N12 predicts that tetragonal Mn3Ge in I4/mmm (remark: not the ground state) has a volume of 11.5 Å³/atom. TPSS predicts that BaSn2Te3 in #164 has a volume of 36.3 Å³/atom. HSE06 predicts that In2SnI4 in #12 (under 1.5 GPa) has a volume of 37.3 Å³/atom. rev-vdW-DF2 gives YZrPSe in #160 a volume of 21.3 Å³/atom. r²SCAN+SOC predicts that LaYSbTe in R3m has a volume of 32.2 Å³/atom. optB88-vdW gives NiCu2 in #164 a volume of 11.5 Å³/atom. PBEsol gives Co3Ge in #221 a volume of 10.7 Å³/atom. HSE06 gives W3MoSi2C6 in #156 a volume of 11.8 Å³/atom. r2SCAN gives Cu2ZnPbSe4 in #82 (under 2 GPa) a volume of 23.2 Å³/atom. MACE-MPA-0 (machine-learned potential) gives Pd3S2 in R32 a volume of 17.4 Å³/atom. HSE12+SOC gives B2 AuMg in Pm-3m (+0.75% biaxial strain in the (001) plane) (remark: doubtful: the k-mesh, or the interpolation on it, may be too coarse) a volume of 17.6 Å³/atom. Experiment gives unstrained AuMg (Pm-3m) a volume of 17.31 Å³/atom (diffraction). PBEsol predicts that Hg3ZnS4 in P-43m has a volume of 23.6 Å³/atom. r2SCAN predicts that Ta2Mo3 in R-3m has a volume of 16.5 Å³/atom. HSE06 gives GdY3O4F4 in #8 a volume of 13.3 Å³/atom. MEAM (force field) predicts that 10H-SiC in #156 has a volume of 10.4 Å³/atom. Experiment gives SiC (P3m1) a volume of 10.34 Å³/atom (diffraction). MEAM (force field) predicts that L12 Ni3Co (biaxially strained by +1.6% in the (001) plane) has a volume of 11.1 Å³/atom. r2SCAN gives CaCu4P2 in #166 a volume of 14.7 Å³/atom. r²SCAN+SOC gives Ba2ZrTiN4 in #99 a volume of 17.1 Å³/atom. HSE06 gives TaMn4Ru in F-43m a volume of 12.0 Å³/atom. revTPSS predicts that Mg3ZnO4 in Pm-3m (+2% biaxial strain in the (001) plane) has a volume of 9.8 Å³/atom. HSE06 predicts that PoO2 in Fm-3m (+3% biaxial strain in the (001) plane) has a volume of 13.9 Å³/atom. As measured, unstrained PoO2 (Fm-3m) has a volume of 15.33 Å³/atom (diffraction). r²SCAN+D3(BJ)-ATM predicts that Sr3VPO8 in R3m has a volume of 13.3 Å³/atom. HSE06 predicts that NaCrTiS4 in #8 (under 2.5 GPa) has a volume of 19.4 Å³/atom. SOGGA gives Co2NiCu3Sn6 in #148 a volume of 17.1 Å³/atom. PBEsol predicts that LaPt2Cu2 in #123 has a volume of 18.1 Å³/atom. PBEsol gives NbNiSi in #189 a volume of 13.3 Å³/atom. r²SCAN+rVV10 gives Mg3CuO4 in #221 a volume of 9.2 Å³/atom. PBEsol predicts that Lu2RhNi3 in #166 has a volume of 14.8 Å³/atom. PBEsol gives Cd2PbSe2S2 in #42 a volume of 27.4 Å³/atom. HSE06 gives Sr4HfPbO8 in #10 a volume of 15.2 Å³/atom. PET-MAD-S 1.6 (machine-learned potential) gives MgSnN2 in #122 (uniaxial strain ∥ [100]: +1%) a volume of 14.1 Å³/atom. PBEsol predicts that B20 RuGe (biaxially strained by +0.75% in the (111) plane) has a volume of 14.2 Å³/atom.